Calculated properties

At the SevenNet-0 (machine-learned potential) level, ZrSnSe2S2 [P-4] (+2.4% biaxial strain in the (110) plane) shows a mean atomic volume of 34 A^3/atom. At the PET-OMAD-S (machine-learned potential) level, In3Ga4AlN8 [Pm] shows a mean atomic volume of 13 A^3/atom. At the PBEsol level, cesium lithium rhodium fluoride (Cs2LiRhF6) [P-3m1, no. 164] (-2% uniaxial strain parallel to [11-20]) shows a mean atomic volume of 17 A^3/atom. At the PBEsol level, intermetallic HgLi2AcBi2 [P-3m1, no. 164] shows a mean atomic volume of 26 A^3/atom. At the PBEsol level, Sr4As2O [I4mm, no. 107] shows a mean atomic volume of 27 A^3/atom. Experimentally, unstrained Ca4TiN4 (P-1) has a volume of 15.77 Å³/atom (diffraction). According to MACE-MPA-0 (machine-learned potential), calcium titanium nitride (Ca4TiN4) [P-1, no. 2] (-3% uniaxial strain parallel to [001]) has a mean atomic volume of 16 A^3/atom. According to r2SCAN, Cd4S2SeTe [P3m1, no. 156] (-1% uniaxial strain parallel to [0001]) has a mean atomic volume of 29 A^3/atom. At the r2SCAN level, intermetallic Ti5Co6Ni [Immm, no. 71] (at a pressure of 3 GPa) shows a mean atomic volume of 12 A^3/atom. At the rev-vdW-DF2 level, Ag2As2SeS [Pc, no. 7] shows a mean atomic volume of 21 A^3/atom. At the HSE06 level, LiCdInSe3 [Cm] (+1% biaxial strain in the (010) plane) shows a mean atomic volume of 28 A^3/atom. At the PBE+U level, europium copper antimonide (Eu3Cu3Sb4) [I-43d, no. 220] shows a mean atomic volume of 25 A^3/atom. In the lab, InSb (F-43m) shows a volume of 34.12 Å³/atom (diffraction). According to PBEsol, InSb (indium antimonide) [Pmna, no. 53] has a mean atomic volume of 27 A^3/atom.